Calculated properties

In the lab, unstrained AgHgPS4 (Pc) shows a band gap of 2.63 eV (optical band gap). Calculations on AgHgPS4 (I-4) (on the lattice of NaHgPS4) with r2SCANh yield a theoretical band gap of 2.01 eV. With B3PW91, we obtain for Cs2KYBr6 (Fm-3m) a theoretical band gap of 5.91 eV.